Calculated properties

Q: What does r2SCAN+U give for sigma-dinickel diphosphate?
A: The maximum local magnetic moment is 1.74 μ_B, the saturation magnetic polarisation J_s is 0.00 T and the energy of the lowest non-ferromagnetic order relative to the ferromagnetic state is -3 meV per magnetic atom.

Q: What does r2SCAN+U give for monoclinic KCoPO4·H2O (space group Pc)?
A: The maximum local magnetic moment is 2.61 μ_B, the saturation magnetic polarisation J_s is 0.00 T and the energy of the lowest non-ferromagnetic order relative to the ferromagnetic state is -3 meV per magnetic atom.

Q: What does DFT-r2SCAN give for Co2FeAl (space group Fm-3m)?
A: The maximum local magnetic moment is 2.93 μ_B, the saturation magnetic polarisation J_s is 1.29 T and the magnitude of the spin polarization at the Fermi level is 66 %.
In experiments on it, the saturation magnetisation is 1.23 T (bulk). In experiments on CoFe0.5Al0.5 (Pm-3m), the ordered moment is 2.68 μB (film, 10 nm, for Fe, 300 K, XMCD sum rules).

Q: What does DFT-r2SCAN give for tetragonal La1 Sr1 (space group I-4m2)?
A: The maximum local magnetic moment is 0.49 μ_B, the saturation magnetic polarisation J_s is 0.00 T, the magnitude of the spin polarization at the Fermi level is 0.00 % and the energy of the lowest non-ferromagnetic order relative to the ferromagnetic state is -25 meV per magnetic atom.

Task: estimate the HSE06+D3 result for monoclinic Ir2 O7 Sn1 (space group C2/c) (remark: the magnetic order is undecided).
Answer: maximum local magnetic moment 0.45 μ_B and saturation magnetic polarisation J_s 0.00 T

Q: What does r2SCAN+rVV10 give for trigonal As1 Bi3 Cr1 (space group P3) (remark: the magnetic order is undecided)?
A: The maximum local magnetic moment is 3.62 μ_B, the saturation magnetic polarisation J_s is 0.04 T, the magnitude of the spin polarization at the Fermi level is 24 % and the energy of the lowest non-ferromagnetic order relative to the ferromagnetic state is -58 meV per magnetic atom.

Q: What does DFT-r2SCAN give for trigonal ordered Ba2LaHf0.5Ti2.5H3O6 (space group P-3m1)?
A: The maximum local magnetic moment is 0.63 μ_B, the saturation magnetic polarisation J_s is 0.00 T and the magnitude of the spin polarization at the Fermi level is 0.00 %.

Q: What does r2SCAN+U give for orthorhombic O6 Ti2 W1 (space group Cmmm)?
A: The maximum local magnetic moment is 0.86 μ_B, the saturation magnetic polarisation J_s is 0.00 T and the energy of the lowest non-ferromagnetic order relative to the ferromagnetic state is -127 meV per magnetic atom.

Q: What does DFT-r2SCAN give for hexagonal Cr2 Ga1 N2 Ti1 (space group P6_3/mmc)?
A: The maximum local magnetic moment is 1.99 μ_B, the saturation magnetic polarisation J_s is 0.00 T, the magnitude of the spin polarization at the Fermi level is 0.00 % and the energy of the lowest non-ferromagnetic order relative to the ferromagnetic state is -26 meV per magnetic atom.

Q: What does r2SCAN+rVV10 give for monoclinic Fe1 Pd1 Sb4 (space group P2/m)?
A: The maximum local magnetic moment is 1.29 μ_B, the saturation magnetic polarisation J_s is 0.00 T, the magnitude of the spin polarization at the Fermi level is 0.00 % and the energy of the lowest non-ferromagnetic order relative to the ferromagnetic state is -17 meV per magnetic atom.

Q: What does DFT-r2SCAN give for monoclinic Co4 Si3 (space group P2_1) (remark: the magnetic order is undecided)?
A: The maximum local magnetic moment is 1.86 μ_B, the saturation magnetic polarisation J_s is 0.37 T, the magnitude of the spin polarization at the Fermi level is 32 % and the energy of the lowest non-ferromagnetic order relative to the ferromagnetic state is 0.0 meV per magnetic atom.

Task: estimate the DFT-r2SCAN result for hexagonal B6 Hf4 Li1 (space group P-6m2) (remark: the magnetic order is undecided).
Answer: maximum local magnetic moment 0.10 μ_B, saturation magnetic polarisation J_s 0.05 T and magnitude of the spin polarization at the Fermi level 3 %

Q: What does DFT-r2SCAN give for Mn2Cu3Ga (space group P-3m1)?
A: The maximum local magnetic moment is 3.86 μ_B, the saturation magnetic polarisation J_s is 0.00 T, the magnitude of the spin polarization at the Fermi level is 0.00 % and the energy of the lowest non-ferromagnetic order relative to the ferromagnetic state is -22 meV per magnetic atom.

Q: What does r2SCAN+U give for monoclinic Mn2 O5 W1 (space group C2/c) (remark: the magnetic order is undecided)?
A: The maximum local magnetic moment is 4.22 μ_B, the saturation magnetic polarisation J_s is 0.00 T and the energy of the lowest non-ferromagnetic order relative to the ferromagnetic state is -25 meV per magnetic atom.

Q: What does DFT-r2SCAN give for monoclinic Fe1 Ni4 Sb1 Te2 (space group Pc)?
A: The maximum local magnetic moment is 3.19 μ_B, the saturation magnetic polarisation J_s is 0.00 T, the magnitude of the spin polarization at the Fermi level is 0.00 % and the energy of the lowest non-ferromagnetic order relative to the ferromagnetic state is -77 meV per magnetic atom.

Task: estimate the r2SCAN+U result for rhombohedral ordered Mg0.5Zn0.5Fe2O4 (space group R3m).
Answer: maximum local magnetic moment 3.96 μ_B, saturation magnetic polarisation J_s 0.78 T and energy of the lowest non-ferromagnetic order relative to the ferromagnetic state -132 meV per magnetic atom
When Mg0.5Zn0.5Fe2O4 (alloy, Fd-3m) is measured, the saturation magnetisation is 0.35 T (ceramic).

Task: estimate the DFT-r2SCAN result for cubic Cd1 Mn3 S4 (space group P-43m).
Answer: maximum local magnetic moment 4.20 μ_B, saturation magnetic polarisation J_s 0.00 T and energy of the lowest non-ferromagnetic order relative to the ferromagnetic state -130 meV per magnetic atom

Task: estimate the r2SCAN+rVV10 result for triclinic Al1 C1 O4 (space group P-1).
Answer: maximum local magnetic moment 0.59 μ_B, saturation magnetic polarisation J_s 0.03 T and energy of the lowest non-ferromagnetic order relative to the ferromagnetic state -3 meV per magnetic atom

Q: What does DFT-r2SCAN give for TiW2Ni (space group F-43m)?
A: The maximum local magnetic moment is 0.61 μ_B, the saturation magnetic polarisation J_s is 0.00 T, the magnitude of the spin polarization at the Fermi level is 0.00 % and the energy of the lowest non-ferromagnetic order relative to the ferromagnetic state is -18 meV per magnetic atom.

Task: estimate the DFT-r2SCAN result for TlYbZnCl7 (space group P-1) (remark: the magnetic order is undecided).
Answer: maximum local magnetic moment 0.85 μ_B, saturation magnetic polarisation J_s 0.00 T and energy of the lowest non-ferromagnetic order relative to the ferromagnetic state -1 meV per magnetic atom

Q: What does r2SCAN+rVV10 give for orthorhombic As2 Cr1 Li1 Sc1 (space group Pnma)?
A: The maximum local magnetic moment is 3.26 μ_B, the saturation magnetic polarisation J_s is 0.00 T and the energy of the lowest non-ferromagnetic order relative to the ferromagnetic state is -101.7 meV per magnetic atom.

Q: What does DFT-r2SCAN give for orthorhombic Al1 La1 Mn3 N4 (space group Pmm2)?
A: The maximum local magnetic moment is 3.25 μ_B, the saturation magnetic polarisation J_s is 0.12 T, the magnitude of the spin polarization at the Fermi level is 31 % and the energy of the lowest non-ferromagnetic order relative to the ferromagnetic state is -161 meV per magnetic atom.

Task: estimate the DFT-r2SCAN result for MnP (space group P63/mmc).
Answer: maximum local magnetic moment 3.02 μ_B, saturation magnetic polarisation J_s 0.00 T, magnitude of the spin polarization at the Fermi level 0.00 % and energy of the lowest non-ferromagnetic order relative to the ferromagnetic state -37 meV per magnetic atom
As measured, MnP (MnP type, Pnma) has a saturation moment per atom of 0.65 μB (saturation magnetisation). As measured, MnP (Pnma) has an ordered moment of 1.3 μB (for Mn).

Q: What does DFT-r2SCAN give for tetragonal Ca3N2 (tricalcium dinitride) (space group I4/m) (remark: the magnetic order is undecided)?
A: The maximum local magnetic moment is 0.07 μ_B, the saturation magnetic polarisation J_s is 0.02 T and the magnitude of the spin polarization at the Fermi level is 37 %.

Q: What does r2SCAN+U give for trigonal Ba2 F11 Mn2 (space group P3_2) (remark: the magnetic order is undecided)?
A: The maximum local magnetic moment is 3.21 μ_B, the saturation magnetic polarisation J_s is 0.37 T and the energy of the lowest non-ferromagnetic order relative to the ferromagnetic state is 0.0 meV per magnetic atom.

Q: What does DFT-r2SCAN give for orthorhombic C2 Ti1 U2 (space group Cmce)?
A: The maximum local magnetic moment is 0.56 μ_B, the saturation magnetic polarisation J_s is 0.00 T, the magnitude of the spin polarization at the Fermi level is 0.00 % and the energy of the lowest non-ferromagnetic order relative to the ferromagnetic state is -5 meV per magnetic atom.

Task: estimate the r2SCAN+U result for tetragonal B1 O4 W1 (space group I4_1/a).
Answer: maximum local magnetic moment 0.53 μ_B, saturation magnetic polarisation J_s 0.00 T and energy of the lowest non-ferromagnetic order relative to the ferromagnetic state -7 meV per magnetic atom

Q: What does DFT-r2SCAN give for monoclinic B7 Br1 Co3 O13 (space group Cc)?
A: The maximum local magnetic moment is 2.57 μ_B and the saturation magnetic polarisation J_s is 0.47 T.

Q: What does DFT-r2SCAN give for monoclinic Ba1 Gd1 O1 (space group P2_1/m) (remark: the magnetic order is undecided)?
A: The maximum local magnetic moment is 6.94 μ_B, the saturation magnetic polarisation J_s is 0.00 T, the magnitude of the spin polarization at the Fermi level is 0.00 % and the energy of the lowest non-ferromagnetic order relative to the ferromagnetic state is -14 meV per magnetic atom.

Q: What does DFT-HSE06 give for monoclinic Al2 Be1 Mn1 O6 (space group P2_1/c)?
A: The maximum local magnetic moment is 2.51 μ_B, the saturation magnetic polarisation J_s is 0.00 T and the energy of the lowest non-ferromagnetic order relative to the ferromagnetic state is -12 meV per magnetic atom.

Task: estimate the r2SCAN+U result for monoclinic Co1 Na1 Ni1 O6 V1 (space group C2).
Answer: maximum local magnetic moment 2.89 μ_B, saturation magnetic polarisation J_s 0.29 T and energy of the lowest non-ferromagnetic order relative to the ferromagnetic state -146 meV per magnetic atom

Task: estimate the r2SCAN+rVV10 result for Sn3NbTe5 (space group I-4) (remark: the magnetic order is undecided).
Answer: maximum local magnetic moment 0.19 μ_B, saturation magnetic polarisation J_s 0.00 T, magnitude of the spin polarization at the Fermi level 0.00 % and energy of the lowest non-ferromagnetic order relative to the ferromagnetic state -1 meV per magnetic atom